Calculated properties

Compound; Symmetry; System; Theory; Remark; Result; experiment
AlMnGe; Pnma; neutral antisite manganese on the germanium sublattice, 24-atom cell; DFT-r2SCAN; -; "average outward displacement of the defect's nearest neighbors 0.008 Å; displacement d_max of the most displaced host atom 0.135 Å"; -
Zn₂Cd₄S₅Se; P3m1; neutral cadmium-site vacancy (site 4 of 4), 36-atom cell; DD-r2SCANH; doubtful: the moment doesn't fit the electron count, so bands are partly filled on this k-mesh; "calculated maximum gap around the Fermi energy 1.639 eV; calculated highest occupied to lowest unoccupied eigenvalue gap 0.000 eV; net spin magnetisation per cell 1 μB; largest atomic spin magnetic moment 0.203 μB"; -
Ti₂Se₃(10-11) surface; R-3c; 10.3 Å film; DFT (LDA); -; N(E) within ~0.2 eV of EF 0.674 states/eV per atom; -
BaNiO3; P63mc; Co substituting for Ni, 1 in 6; DD-RSH-CAM; -; "calculated maximum gap around the Fermi energy 1.265 eV; calculated highest occupied to lowest unoccupied eigenvalue gap 1.162 eV; net spin magnetisation per cell 1 μB; largest atomic spin magnetic moment 1.164 μB"; -
YAsO4; P6222; -; DFT-HSE06; -; cell volume per atom 22.8 Å^3/atom; YAsO4 (I41/amd): volume 12.40 Å³/atom (diffraction)
Ga7Al3; C2/m; -; PET-OMAD-S (machine-learned potential); doubtful: it relaxed to a cell whose proportions differ from the given one's by over 8%; bulk elastic modulus 61 GPa; -
GaRhLa(100) surface; P4/nmm; 8.6 Å film; HSE12s; -; work function 3.23 eV; -
L21 GaIr₂Mn; -; chromium substituting for manganese, 1 in 8; BEEF-vdW; -; "N(E) within ~0.4 eV of EF 0.509 states/eV per atom; spin polarisation near the Fermi level 87.65 %; net spin magnetisation per cell 31.28 μB; largest atomic spin magnetic moment 3.463 μB"; -
Ga₄CdP₄S; Cm; -; DFT-PBEsol; -; CBM effective mass 0.14 m₀; -
NiFe₄; R-3m; -; DFT (LDA); -; calculated band-gap energy 0.00 eV; -
GaCd₂CuS₄(010) surface; Cm; 5.8 Å film; DFT-HSE06; -; EA 3.71 eV; -
NbTa₂Sb; P4₂/mmc; neutral antisite niobium on the tantalum sublattice, 32-atom cell; MS-PBEl; -; N(E) within ~0.4 eV of EF 0.570 states/eV per atom; -